MoMn₂Al in P4/mmm
functional: r2SCAN meta-GGA
remark: doubtful
B_0: 120 GPa

Nb₂Ir₉Rh in P4/mmm
functional: HSE06 hybrid DFT
B_0: 357 GPa

RbAgO₂ in Cmcm
functional: optPBE-vdW
B_0: 30 GPa

Cs₅AuP₂ in R3̄m
functional: PET-OMAD-S (machine-learned potential)
B_0: 19 GPa

CdZnGe2As4 in I-4
functional: r2SCAN meta-GGA
B_0: 65 GPa

ordered HfTa₁.₅Nb₀.₅WSi₂ in Pm
functional: r2SCAN meta-GGA
B_0: 215 GPa

Y₅ScAsS₅ in P1
functional: GGA-PBEsol
B_0: 99 GPa

Zn2Ge2P3As in C2
functional: r2SCAN meta-GGA
B_0: 82 GPa

Mg2La3Au3Sn in Amm2
functional: GGA-PBEsol
B_0: 71 GPa

Y₃InS in Cmcm
functional: GGA-PBEsol
B_0: 71 GPa

Cu8In in I4/mmm
functional: r2SCAN meta-GGA
B_0: 144 GPa

ordered AgGaSe₁.₇₅S₀.₂₅ in P1
functional: SevenNet-0 (machine-learned potential)
B_0: 47 GPa

SrLa₂ in P3̄m1
functional: GGA-PBEsol
B_0: 21 GPa

Co2AgCu in I4/mmm
functional: GGA-PBEsol
B_0: 176 GPa

MgMnAu2 in P4/mmm
functional: GGA-PBEsol
B_0: 111 GPa

Sn₃Pt₂S₁₀ in C2/m
functional: rVV10
B_0: 39 GPa

ordered CsPbI₀.₅Br₂.₅ in Cm
functional: r2SCAN meta-GGA
B_0: 17 GPa

TiNbMn₄ in P3̄m1
functional: GGA-PBEsol
B_0: 253 GPa

NaCrSe₂ in R3m
functional: GGA-PBEsol
B_0: 53 GPa

perovskite BaSnO₃
functional: r2SCAN meta-GGA
B_0: 158 GPa
measured: bulk modulus 176 GPa (cubic perovskite, powder, 300 K, high-pressure synchrotron x-ray diffraction)

ZrRhAg₂ in I4/mmm
functional: SevenNet-0 (machine-learned potential)
B_0: 148 GPa

VNi₃ in P6₃/mmc
functional: HSE06 hybrid DFT
B_0: 238 GPa

CuInSn₂ in P4/mmm
functional: GGA-PBEsol
B_0: 55 GPa

Fe₅Pt₄Pd in P2/m
functional: PET-OMat-S (machine-learned potential)
B_0: 214 GPa

Ta3W2Mo2 in P-1
functional: EAM (force field)
B_0: 244 GPa

HfTi₃CrN₄ in Cm
functional: SevenNet-l3i5 (machine-learned potential)
B_0: 213 GPa

Ir2CoGe4 in C2/m
functional: GGA-PBEsol
B_0: 138 GPa

rock-salt LuS in Fm-3m
functional: PET-MAD-S 1.6 (machine-learned potential)
B_0: 105 GPa

Cu₂ZnBr₄ in P4̄2m
functional: GFN1-xTB (tight binding)
B_0: 23 GPa

Zr₂Ti₄TaMoGe₄ in I4mm
functional: GGA-PBEsol
B_0: 158 GPa

ordered In₀.₆Ga₀.₂Al₀.₂Sb in Imm2
functional: MACE-MPA-0+D3(BJ) (machine-learned potential)
B_0: 49 GPa

ordered SrNiSn₀.₅Si₁.₅ in Cm
functional: SevenNet-0 (machine-learned potential)
B_0: 71 GPa